First-principles data

monoclinic Bi2S3 (No. 12) by vdW-DF-C09 → V/N 25.6 A^3/atom [experiment: Bi2S3 (Pnma): volume = 25.11 Å³/atom (diffraction)]
orthorhombic Ni3CoSi8 (No. 65), Au(Ni) defect (site 1 of 2), substituted fraction x = 1/6 by r2SCAN meta-GGA (remark: doubtful: it includes the strain energy of another functional's geometry) → ΔE_sub 2.81 eV
rhombohedral Zr2Al4C5 (No. 166) by GGA-PBEsol → V/N 11.9 A^3/atom [experiment: Zr2Al4C5 (R3m): volume = 11.86 Å³/atom (diffraction)]
MnP-type NiSi, (100) facet, 10.2 Å slab by revPBE (remark: doubtful: it includes the strain energy of another functional's geometry) → surface formation energy 2.07 J/m^2
orthorhombic SnAu (No. 63), V(Sn)^0 defect, (11-20)-oriented, in-plane biaxial strain of -1.5%, supercell size 32 atoms by WC → average DOS within approximately ±0.4 eV of the Fermi level 0.363 states/eV per atom
orthorhombic CuCoBC (No. 38), Ru(Co) defect, substituted fraction x = 1/8 by GGA-PBEsol → a 2.709 angstrom, unit-cell edge length b 3.316 angstrom, c-axis lattice parameter 7.292 angstrom, mean distance between the dopant and its 7 nearest neighbours 2.261 angstrom, ΔV_atom/V_atom 1.636 %
triclinic ordered Al0.25In0.75Se (No. 1), free-standing 2D crystal, 1L by r2SCAN+D3(BJ) (remark: doubtful) → electron affinity (EA) 3.60 eV
M'-TaYO4 (No. 13), Li(i)^0 defect, vs. pure elements, 24 atoms/cell by GGA-PBEsol → energy of formation 1.00 eV
rhombohedral ordered In0.5Ga0.5Se (No. 160), free-standing 2D crystal, 2-layer stack by rVV10 (remark: doubtful) → ionization potential (IP) 5.52 eV
Hg5Se2Te3 (Imm2), (100) surface, 6.9 Å film by revPBE+D3 → electron affinity (EA) 3.80 eV
rhombohedral ZnCdGe2O6 (No. 146), V(Zn)^0 defect, 40 atoms per supercell by WC → theoretical largest gap near EF 2.073 eV, theoretical HOMO-LUMO energy gap ΔEHL 0.000 eV
tetragonal Al4CuRu (No. 97), Ag(Ru) defect, substituted fraction x = 1/4 by GGA-PBEsol → a 6.023 angstrom, c-axis lattice parameter 5.031 angstrom, mean distance between the dopant and its 10 nearest neighbours 2.629 angstrom, ΔV_atom/V_atom 1.014 %
trigonal ordered HfSe1.5Te0.5 (No. 164) by r2SCAN+rVV10 (remark: doubtful: it includes the strain energy of another functional's geometry) → E_f -1.39 eV atom⁻¹
rhombohedral ordered AlP0.5As0.5 (No. 160), (11-20) facet, 3.9 Å slab by r2SCAN meta-GGA → ionization potential (IP) 6.09 eV
orthorhombic W3NbSe8 (No. 25), V(Se)^0 defect (site 1 of 4), vs. pure elements, 24 atoms/cell by rev-vdW-DF2 → energy of formation 3.29 eV
TiO2, (100) surface slab, around 14 angstroms thick, outermost oxygen swapped out for selenium by DFT-LDA → average DOS within approximately ±0.2 eV of the Fermi level 0.303 states/eV per atom